DFT results

Within PBEsol, orthorhombic TiHf2GeO8 (C222) is found to have a computed direct band gap of 3.031 eV.
Within PBE0-1/3, orthorhombic ZnCd3Te4 (Amm2) (uniaxial [100] strain of -3%) is found to have a computed direct band gap of 2.647 eV, an E(ε) − E(0) of 4.580 meV atom⁻¹ and a σ (uniaxial, tension positive) of -1.470 GPa.
Bi2O2Se (I4/mmm) (-0.5% uniaxial strain along [100]) was studied in HSE06, where its computed direct band gap equals 2.108 eV.
LiAgGa2S4 (I-42m) (+2.4% biaxial strain in the (001) plane) was studied in HISS, where its computed direct band gap equals 2.974 eV, its E(ε) − E(0) equals 7.032 meV atom⁻¹ and its direction-averaged in-plane stress σip (positive for tension) equals 2.237 GPa.
Within PBEsol+U, LiNbO3-type ZnGeO3 (R3c) (under uniaxial strain of +2% in the [11-20] direction, other dimensions fixed) is found to have a computed direct band gap of 1.876 eV.
CaAl2O4 (P21/m) was studied in HSE06, where its computed direct band gap equals 6.925 eV.
Within rev-vdW-DF2, Na3Ag2AuF6 (C2/m) (+0.8% biaxial strain in the (001) plane) is found to have a computed direct band gap of 1.992 eV.
Within HISS, beta-Y2Si2O7 (C2/m) (+2% biaxial strain in the (001) plane) is found to have a computed direct band gap of 7.253 eV.
orthorhombic CdCu2SiS2Te2 (Fmm2) (under an applied pressure of 2 GPa) was studied in HSE12s, where its computed direct band gap equals 1.322 eV.
Mg2Zn3O5 (Cm) (on the lattice of Cd2Zn3O5) was studied in r2SCAN+rVV10, where its computed direct band gap equals 1.751 eV. Experimentally, Zn0.6Mg0.4O (alloy, wurtzite, P63mc) has an optical gap of 4.35 eV (film, 298 K, direct-gap plot, excitonic edge, barrier layer, optical transmittance).
Within r2SCAN, orthorhombic Ag2Sr2AsPO8 (Amm2) is found to have a computed direct band gap of 2.978 eV.
rhombohedral ScCuSi2O6 (R32) was studied in HSE06, where its computed direct band gap equals 3.350 eV.
Within HSE06, monoclinic Ca4PCl5 (C2/m) (uniaxial [100] strain of -2%) is found to have a computed direct band gap of 2.888 eV.
rhombohedral Ge2SeTe (R-3m) was studied in r2SCAN0, where its computed direct band gap equals 0.946 eV.
Within PBEsol, triclinic In3AlP2AsSb (P1) (uniaxial [010] strain of +2%) is found to have a computed direct band gap of 0.398 eV.
Within LDA, wurtzite ZnTe (P6_3mc) is found to have a computed direct band gap of 1.368 eV. Experimentally, ZnTe (P63mc) has a band gap of 2.3 eV (nanostructure, micro-photoluminescence of single nanowires at room temperature).
Within HSEsol, rhombohedral Ti2HgZnO6 (R3) (under uniaxial strain of +2.4% in the [0001] direction, other dimensions fixed) is found to have a computed direct band gap of 3.849 eV.
Within mTASK, hexagonal ZnMgO2 (P6_3mc) (under an applied pressure of 3 GPa) is found to have a computed direct band gap of 3.474 eV. When ZnMgO2 (alloy, P63mc) is measured, the band gap is 4.5 eV (film).
trigonal Zn2Cd3MgO6 (P3m1) was studied in HSE06, where its computed direct band gap equals 1.401 eV and its directional harmonic mean hole mass ⟨1/mh*⟩⁻¹ equals 0.870 m0.
Within HSE06, hexagonal ScN (P6_3/mmc) (cell parameters taken from YN) is found to have a computed direct band gap of 2.409 eV. In experiments on unstrained ScN (rock-salt, Fm-3m), the smallest direct gap is 2.1 eV.
trigonal In6PAs5 (P3m1) was studied in HSE06, where its computed direct band gap equals 0.561 eV.
Within RS-DDH, monoclinic In2Se2BrI (Cm) is found to have a computed direct band gap of 2.832 eV.
Within HSE06, orthorhombic ZrSi2C3 (Imm2) is found to have a computed direct band gap of 1.109 eV.
Within r2SCAN, orthorhombic CaO2 (Cmcm) is found to have a computed direct band gap of 3.353 eV.